PbNbS2 (P63/mmc)
functional: DFT (r2SCAN)
density: 6.87 g/cm³
energy above competing phases: -21 meV/atom
cohesive energy: 4.84 eV/atom
states at Fermi level: 0.30 per eV per atom

Nb3Fe3C (Fd-3m, No. 227)
functional: DFT (r2SCAN)
root-mean-square Fermi velocity: 1.79 10⁵ m/s
excess of the majority spin's squared plasma frequency over the minority's: 1.8 eV²

B2O3 (C2)
functional: a learned potential, on a structure that the potential relaxed and DFT didn't
volume by a learned potential, on a structure that it relaxed and DFT didn't: 13.94 Å³ per atom
formation energy by a learned potential, on a structure that it relaxed and DFT didn't: -2.633 eV per atom
energy above rivals by a learned potential, on a structure that it relaxed and DFT didn't: 53 meV per atom
measured: B2O3 (P3121): volume = 9.05 Å³/atom (diffraction); B2O3 (phase not stated): formation enthalpy = -2.619 eV/atom (298 K, crystalline)

Li2ThN2 (P-3m1)
functional: r²SCAN+rVV10
formation energy: -1.2 eV per atom